Simulation summary

WC run on bcc elemental iron in Im3̄m finished: net magnetization = 2.06 Bohr magnetons per atom; vs experiment: saturation moment per atom = 2.22 μB (magnetization)
DFT-PBEsol run on NbReS4 in P-3m1 finished: net magnetization = 0.04 Bohr magnetons per atom
DFT-PBEsol run on AlCo intermetallic in Pm3̄m, at the lattice parameters of SiCo finished: net magnetization = 0.00 Bohr magnetons per atom
DFT-PBEsol run on zirconium vanadium tungsten selenide (Zr₂VWSe₈), 2D form (remark: not the ground state; doubtful) finished: net magnetization = 0.15 Bohr magnetons per atom
DFT (LDA) run on cubic V₄GaS₈, ε = +2.4% along [001], all other strain components zero finished: net magnetization = 0.38 Bohr magnetons per atom; vs experiment: unstrained V4GaS8 (F-43m): saturation moment per atom = 0.062 μB
DFT-HSE06 run on manganese tin nitride (Mn₃SnN) in Pm3̄m finished: net magnetization = 1.96 Bohr magnetons per atom; vs experiment: Mn3SnN (perovskite, Pm-3m): saturation moment per atom = 0.396 μB (ferromagnetic, per Mn atom)
PBE+U run on Eu8CoAl3 in P63mc finished: net magnetization = 4.88 Bohr magnetons per atom
DFT-PBE run on neodymium oxide chloride in Cmme, uniaxially strained by -2% along [100] finished: net magnetization = 0.00 Bohr magnetons per atom
PBE+U run on EuMn₂CSi in Cmcm finished: net magnetization = 0.76 Bohr magnetons per atom
DFT-PBEsol run on strontium nickel molybdate in I4/m, uniaxially strained by +1% along [100] finished: net magnetization = 0.20 Bohr magnetons per atom
rev-vdW-DF2 run on MoCo₂ intermetallic in Fd3̄m, ε_biax = +2.4% in the (001) plane, all other strains zero finished: net magnetization = 0.55 Bohr magnetons per atom
PBE+U run on rubidium cobalt tungsten oxide (RbCoW₂O₈) in C2/m finished: net magnetization = 0.33 Bohr magnetons per atom